Simulation summary

Calculations on zinc silicate-IV with a hybrid's calculation of manganese's light (HSE06 ΔSCF on r2SCAN+U's structure, scaled to measurement) yield an E_em(Mn²⁺) of 2.05 eV.